Simulation summary

Pt5PbSi in P4/mmm, Ga substituting for Si, 1 in 4 by r2SCAN+rVV10+SOC => average DOS within approximately ±0.4 eV of the Fermi level 0.300 states/eV per atom
ordered Hf0.8Zr0.2C(110) in No. 87, slab thickness = 20.7 Å by PET-OMat-S (machine-learned potential) => surface formation energy 2.55 J m⁻²
Pb4Se4SnTe in No. 166 by PET-MAD-S 1.6 (machine-learned potential) => elastic tensor component C44 36.48 GPa, Hill-averaged Poisson ratio 0.289, longitudinal wave speed cL in a polycrystal 3.141 km s⁻¹, S-wave velocity of the polycrystalline material 1.712 km s⁻¹, Debye temperature derived from elastic moduli 182.4 K; vs expt.: Pb0.8Sn0.2Se0.8Te0.2 (alloy, Fm-3m): Debye temperature = 189.3 K (from elastic constants, from measured sound speeds)
CdCu2GeS3Se in No. 8, Bi_Cd, substituted fraction x = 1/4 by PET-OMat-S (machine-learned potential) => substitution energy 1.58 eV
niobium vanadium oxide (Nb3VO10) in No. 6 by HSE06+D3 => calculated bandgap energy 3.34 eV
zirconium tantalum niobium nitride (Zr4TaNb3N8) in No. 38 by HSE06 => average DOS within approximately ±0.4 eV of the Fermi level 0.324 states/eV per atom
Mn2Co in I41/amd by r2SCAN (remark: not the ground state; doubtful: it relaxed to a cell whose proportions differ from the given one's by over 8%) => volume 13.7 A^3/atom
ordered Mg0.25Zn0.75O(100) in No. 139, slab thickness = 6.4 Å by MACE-MPA-0 (machine-learned potential) => surface formation energy 0.72 J m⁻²
SnZnHg2S4 in P-42m by LDA => ΔEf -0.36 eV per atom
ytterbium copper antimonide (YbCuSb2) in No. 129, (101) face, slab thickness = 11.7 Å by MACE-MPA-0 (machine-learned potential) => surface formation energy 0.44 J m⁻²
Cu5Al4 intermetallic in No. 139, Ni_Cu (next to 4 Al and 8 Cu), substituted fraction x = 1/15 by PBEsol => substitution energy -0.74 eV
V3Ru2 intermetallic in No. 123, (110) face, slab thickness = 4.2 Å by HSE06 (remark: doubtful: it includes the strain energy of another functional's geometry) => surface formation energy 2.77 J m⁻²